Computed values

According to r2SCAN, Ge4S2SeTe in Cm (at p = 2 GPa) has an average volume per atom of 22.3 A^3/atom.
At the PBEsol level, copper silver aluminum sulfide (CuAg2Al3S6) in C2 shows an average volume per atom of 19.7 A^3/atom.
At the HSE06 level, chromium nitride (Cr6N) in P-31m shows an average volume per atom of 10.4 A^3/atom.
According to r2SCAN+rVV10, ScTiMn4 in F-43m (remark: doubtful) has an average volume per atom of 13.4 A^3/atom.
According to optPBE-vdW, Zr6In3CAs2 in Cm has an average volume per atom of 21.7 A^3/atom.
At the r2SCAN level, Zn3CdSeS2Te in Cm shows an average volume per atom of 24.0 A^3/atom.
At the r2SCAN level, lithium platinate (Li2PtO3) in C2/m (at p = 15 GPa) shows an average volume per atom of 8.4 A^3/atom.
At the r2SCAN level, BaB2SiS6 in P1 shows an average volume per atom of 19.4 A^3/atom.
According to LDA, AgCuGa2 intermetallic in I-4m2 has an average volume per atom of 14.5 A^3/atom.
At the rVV10 level, LuSbI6 in C2 shows an average volume per atom of 41.5 A^3/atom.
In experiments on SnSe2 (P-3m1), the volume is 25.74 Å³/atom (diffraction). According to vdW-DF3-opt1, SnSe2 in R-3m has an average volume per atom of 26.5 A^3/atom.
In the lab, BaTi2O5 (C2) shows a volume of 12.70 Å³/atom (293 K, diffraction). According to PBEsol, barium dititanate (BaTi2O5) in Pmmn has an average volume per atom of 14.8 A^3/atom.
As measured, unstrained PbS (Fm-3m) has a volume of 26.15 Å³/atom (diffraction). According to LDA, galena (lead(II) sulfide) (-1% (111) biaxial strain) has an average volume per atom of 24.8 A^3/atom.
At the r2SCAN level, In2Ga2PNAs2 in Pm shows an average volume per atom of 21.4 A^3/atom.
According to r2SCAN+rVV10, tin zinc telluride (SnZnTe2) in R3m (at p = 1 GPa) has an average volume per atom of 31.5 A^3/atom.
Experiment gives LaH2 (Fm-3m) a volume of 15.09 Å³/atom (diffraction). According to HISS, cubic lanthanum dihydride has an average volume per atom of 15.1 A^3/atom.